Formula	Space group	observed	Functional	Result
NiSbS	P213	volume = 16.95 Å³/atom (diffraction)	r2SCAN	volume 17.4 Å³/atom
Rb6Na4Tl12Pb	Im-3	-	r²SCAN+rVV10	energy of the cheapest swap of two unlike atoms -0.22 eV
InNbTeO5(TeO3)	Pca21	volume = 13.19 Å³/atom (298 K, diffraction)	r²SCAN+rVV10	volume 13.1 Å³/atom
NaBi5Ta4O18	Cm	-	G0W0 from r²SCAN, before the exciton	calculated band gap by G0W0, before the exciton 4.56 eV
MoSb2O6	C2/m	-	HSE06	calculated least direct gap 2.62 eV; calculated band gap with spin-orbit coupling 2.49 eV
rock-salt InAs	Fm-3m	InAs (zinc blende, F-43m): band gap = 0.36 eV	HSE06	calculated band gap 0.00 eV
(10-1)-oriented AgHgBr3 surface	P21/m	-	r²SCAN+D4	ionization energy 6.23 eV
(301)-oriented Mg2MnPd6 surface	P42/mnm	-	r2SCAN	work function 4.45 eV